We ran r2SCAN on the (102) surface of ScGeO (P4/nmm) and found that its surface energy is 1.0 J/m2.

We ran HSE06+D3 on BaGeP2 (I-42d) and found that its net magnetic moment is 0.0 μB/atom.

We ran HSE06 on HgCdNb2O7 (Ima2) and found that its theoretical least direct gap is 3.42 eV.

When KNbTeO6 (Ima2) is calculated with PBEsol, the formation energy is -1.9 eV/atom.

When ScMoGaGe3 (C2) is calculated with r2SCAN, the net magnetic moment is 0.0 μB/atom.

We ran r2SCAN on silver nickelate (AgNiO2) (C2/m) (remark: the magnetic order is undecided) and found that its largest atomic moment is 0.89 μB, its magnetisation is 0.09 T, its size of the spin polarisation at Fermi level is 65 % and its lead of parallel spins over the best other order is -6 meV per magnetic atom. In the lab, AgNiO2 (2H delafossite, charge-ordered tripled cell, P6322) shows an ordered moment of 1.552 μB (for Ni, 4 K, neutron powder diffraction).

We ran r2SCAN on alpha-lithium oxide (gap: HSE06, wavelength: 589, thickness: 500) and found that its theoretical Kane energy of the transition across the least direct gap is 7.04 eV.

When PtCuBe2 (P4/mmm) is calculated with r2SCAN, the theoretical band gap is 0.0 eV.

We ran r2SCAN on PbBe2Si2O7 (Pmn21) and found that its bulk modulus is 79 GPa.

We ran r²SCAN+rVV10 on La24AcAs23 (I4/mmm) (remark: the magnetic order is undecided) and found that its largest atomic moment is 0.14 μB, its magnetisation is 0.03 T and its size of the spin polarisation at Fermi level is 18 %.

We ran r²SCAN+rVV10 on Ta5Bi2Te2 (P4/mmm) and found that its net magnetic moment is 0.0 μB/atom.

When brizziite (sodium antimonate) is calculated with HSE06, the theoretical least direct gap is 4.94 eV, the theoretical band gap with spin-orbit coupling is 4.76 eV, the density is 4.90 g/cm³ and the energy above competing phases is -102 meV/atom. In experiments on NaSbO3 (R-3), the band gap is 3.6 eV (ilmenite) and the density is 4.8 g/cm³ (powder, commercial grade, about 95% pure).

When a neutral copper vacancy defect (Vac_Cu) in Zr3Cu2P4 (R-3m) (Cu-rich conditions) is calculated with r2SCAN, the formation energy is 0.4 eV.

When CaCu5V2O12 (C2) is calculated with r2SCAN (remark: the magnetic order is undecided), the net magnetic moment is 0.0 μB/atom.

When Au4GeAs7 (P1) is calculated with r2SCAN, the net magnetic moment is 0.0 μB/atom.

When MgCdZn2S4 (I-42m) is calculated with r2SCAN, the density is 3.80 g/cm³, the energy above competing phases is 23 meV/atom and the cohesive energy is 3.27 eV/atom.